DFT results

Crystal & Space group & Case & Method & Result & measured \\
\hline
MoTa7 & I4/mmm & +1% (001) biaxial strain & r2SCAN & a-axis length 4.694 Å; lattice constant c 12.98 Å; ρ 15.82 g/cm³; avg. NN distance r_NN 2.839 Å; distance from tantalum to the closest atom in its first coordination shell 2.833 Å; longest Ta bond length in the first coordination shell 3.319 Å & - \\
As2Nb & C2/m & -3% (100) biaxial strain & r2SCAN & a-axis length 9.407 Å; lattice parameter b 3.312 Å; lattice constant c 7.601 Å; ρ 7.715 g/cm³; avg. NN distance r_NN 2.587 Å; distance from arsenic to the closest atom in its first coordination shell 2.445 Å & As2Nb (C2/m): a = 9.354, b = 3.381, c = 7.799 Å (on the paper's own axes); unstrained As2Nb (monoclinic, C2/m): density 7.41 g/cm³ \\
RaMnWO6 & P312 & at 6 GPa & HSE06 & a-axis length 5.072 Å; lattice constant c 5.705 Å; ρ 7.328 g/cm³; avg. NN distance r_NN 1.973 Å; avg. NN distance at the W site (6 neighbors) 1.905 Å & - \\
ordered Ge0.875Si0.125C & R3m & under 1.5 GPa pressure & r²SCAN+rVV10 & a-axis length 2.967 Å; lattice constant c 76.39 Å; ρ 5.410 g/cm³; avg. NN distance r_NN 1.907 Å; distance from germanium to the closest atom in its first coordination shell 1.877 Å; longest Ge bond length in the first coordination shell 2.967 Å & - \\